Computed values

When InGaAl2N4 (Pm) (2/2 SL) is calculated with DFT (PBEsol), the average distance from Ga to its 4 nearest neighbors is 1.984 Å and the average distance from In to its 4 nearest neighbors is 2.118 Å. We ran DFT (PBEsol) on HfVO4 (Cmmm) (1/1 SL) (remark: doubtful) and found that its DOS near EF (about ±0.4 eV) is 0.446 states/eV per atom and its spin polarisation near the Fermi level is 98.21 %. When HfZrGeSiS2 (P-4m2) (2 + 2 superlattice) is calculated with PET-OMat-S (machine-learned potential), the Hill shear modulus is 83.87 GPa, the Hill-averaged Young's modulus is 205.5 GPa, the elastic constant C11 is 232.5 GPa, the elastic constant C12 is 71.03 GPa, the elastic constant C13 is 73.78 GPa and the elastic constant C33 is 218.4 GPa. When MgCdZn2Te4 (P3m1) (2/2 SL) is calculated with PBE+D3(BJ) (remark: doubtful: it includes the strain energy of another functional's geometry), the formation energy is -0.45 eV atom⁻¹. When Cs2AgAuO2 (C2/m) (1/1 SL) is calculated with DFT (PBE), the electron effective mass m* is 1.03 mₑ. We ran DFT (PBEsol) on V6NiSi (Pm-3) (1/1 SL) (remark: doubtful) and found that its DOS near EF (about ±0.4 eV) is 1.327 states/eV per atom and its spin polarisation near the Fermi level is 3.09 %. We ran DFT-LDA on an isolated sheet of CdInAlS4 (180°-twisted bilayer with S directly above non-interfacial S) and found that its computed minimum vertical band gap is 0.614 eV. When MoWB4 (P-6m2) (2/2 SL) is calculated with PW91 (remark: doubtful: it includes the strain energy of another functional's geometry), the formation energy is -0.37 eV atom⁻¹. We ran r²SCAN+rVV10 on a sheet of MoSTe (remark: doubtful) and found that its valence band maximum below the vacuum level is 6.09 eV. We ran r2SCAN meta-GGA on HfSnCl8 (P-1) (2 + 2 superlattice) (remark: doubtful: it includes the strain energy of another functional's geometry) and found that its formation energy is -1.60 eV atom⁻¹. When CsRbBr2 (P4/mmm) (1/1 SL) is calculated with r2SCAN meta-GGA, the electron effective mass m* is 0.33 mₑ. When Ru2RhNiAl4 (Pmm2) is calculated with PET-OMat-S (machine-learned potential), the incompressibility is 184 GPa. When Mo (Im-3m) is measured, the volume is 15.58 Å³/atom (diffraction). We ran EAM (force field) on Mo and found that its volume is 15.6 Å³ per atom. We ran DFT (PBEsol) on Zr2TaTiSi4 (Pm) (1/1 SL) and found that its DOS near EF (about ±0.4 eV) is 0.395 states/eV per atom. When Y2TaNbO8 (P2) (1/1 SL) is calculated with SCAN, the computed energy band gap is 4.02 eV. When GeSi3 (P3m1) is calculated with DFT (PBE), the volume is 21.2 Å³ per atom.